Simulation summary

With MACE-MPA-0 (machine-learned potential), we obtain for Al2InN3 (space group Cmc21) a volume of 12.1 Å³/atom.

Calculations on Co2Si (space group P63/mmc) (at 8 GPa) with PET-OMAD-S (machine-learned potential) yield a volume of 10.0 Å³/atom. In experiments on Co2Si (Pnma) at ambient pressure, the volume is 10.89 Å³/atom (diffraction).

With r2SCAN, we obtain for HgSbS2 (space group P3m1) (remark: doubtful) a density of states within about 0.2 eV of the Fermi level of 0.714 states/eV per atom and a mean Fermi velocity of 2.582 10⁵ m/s.

With HSE06, we obtain for Sc4AlN5 (space group I4/mmm) (at 2.5 GPa) a calculated band gap of 1.05 eV.

With PET-OMat-S (machine-learned potential), we obtain for Ti3Mo3Si5 (space group Cm) (at 6 GPa) (remark: doubtful: the cells may differ in a second way, such as a distortion that only some of them made, so their differences needn't come from the stated change) a volume of 15.2 Å³/atom.

Calculations on MgAuGa (space group P-62m) with PBEsol (remark: doubtful) yield a density of states within about 0.2 eV of the Fermi level of 0.271 states/eV per atom.

Calculations on ScGaSi2O7 (space group C2) (at 15 GPa) with B3LYP yield a calculated smallest direct gap of 6.867 eV.

Calculations on RbI (space group Fm-3m) (on the lattice of KI) with r2SCAN yield a hole mass (harmonic mean over directions) of 0.993 m_e.

With LDA, we obtain for SnS (space group P63/mmc) a volume of 23.0 Å³/atom. As measured, SnS (Pnma) has a volume of 24.31 Å³/atom (diffraction).

Calculations on Ge5SiN8 (space group F-43m) with LDA yield a formation energy of -0.57 eV/atom.

With r2SCAN, we obtain for Mn3NiN (space group Pm-3m) (+1.5% uniaxial strain along [001]) a magnetic moment of 2.01 μB/atom.

Calculations on CaAu2Si2 (space group I4/mmm) (at 6 GPa) with LDA yield a density of states within about 0.2 eV of the Fermi level of 0.258 states/eV per atom.

Calculations on BaAl2ZrO6 (space group R32) with PBEsol yield a formation energy of -2.99 eV/atom.

Calculations on HfWB (space group P3m1) with PBEsol yield a formation energy of -0.23 eV/atom.

Calculations on HgInGaTe4 (space group Ama2) with PET-MAD-S 1.6+D3(BJ) (machine-learned potential) yield a formation energy of -0.36 eV/atom.

Calculations on B5N2P3 (space group Imm2) with PBE (remark: doubtful) yield a hole mass (harmonic mean over directions) of 0.307 m_e.

With PET-OMat-S+D3(BJ) (machine-learned potential), we obtain for BiAsSeTe2 (space group R3m) (on the lattice of BiSbSeTe2) (remark: without LO-TO splitting) a highest zone-center phonon of 184 cm-1.

With LDA, we obtain for LaYAl2O6 (space group I-42m) (-3.6% uniaxial strain along [100], other dimensions held) a calculated smallest direct gap of 3.382 eV.

Calculations on SnGeSi (space group Cm) with PET-OMat-S (machine-learned potential) yield a formation energy of 0.08 eV/atom.

Calculations on an ultrathin sheet of PtO2 with PBEsol yield a lattice constant a of 3.115 Å, a mean distance to the nearest neighbour of 2.027 Å and a height between the outermost atoms of 1.871 Å.

With PBE, we obtain for A15 Ta a volume of 18.7 Å³/atom. Experiment gives Ta (P-421m) a volume of 18.44 Å³/atom (295 K, diffraction).

With rSCAN, we obtain for Ni3Zn3Pb2 (space group Pmm2) (on the lattice of Ni3Zn3Sn2) a density of states within about 0.2 eV of the Fermi level of 0.423 states/eV per atom.

With GW (G0W0@PBEsol), we obtain for zinc-blende InP a calculated smallest direct gap of 1.173 eV. As measured, InP (F-43m) has a band gap of 1.34 eV (298 K).

Calculations on CdHgTe2 (space group P3m1) (+1.5% biaxial strain in the (0001) plane) with PBE yield a calculated band gap of 0.00 eV.

Calculations on BaSrSn6 (space group Fm-3m) with r2SCAN yield a volume of 29.5 Å³/atom.

With PBE, we obtain for LaY2ScO6 (space group P3m1) (remark: doubtful) a hole mass (harmonic mean over directions) of 1.488 m_e.

Calculations on GaAl2Sb3 (space group I-4m2) with PBE yield an electron effective mass of 0.08 m_e.

Calculations on NiCu (space group P-6m2) with PBE (remark: doubtful: it includes the strain energy of another functional's geometry) yield a formation energy of 0.06 eV/atom.

With rigid-ion Morse (force field), we obtain for ZrGe2O6 (space group C222) (remark: without LO-TO splitting) a highest zone-center phonon of 1058 cm-1.

Calculations on Hf2Ta3WC6 (space group Cm) (-1% biaxial strain in the (001) plane) with PBE yield a volume of 11.3 Å³/atom.

With RPBE, we obtain for Sn2Cd2SeTe3 (space group Pmm2) (+2.4% uniaxial strain along [001]) a density of states within about 0.2 eV of the Fermi level of 0.205 states/eV per atom.

Calculations on Ba2YNbO6 (space group Fm-3m) (+1.5% biaxial strain in the (001) plane, other dimensions held) with PBEsol yield a calculated band gap of 2.92 eV. In the lab, unstrained Ba2YNbO6 (Fm-3m) shows a band gap of 3.8 eV (powder, diffuse reflectance).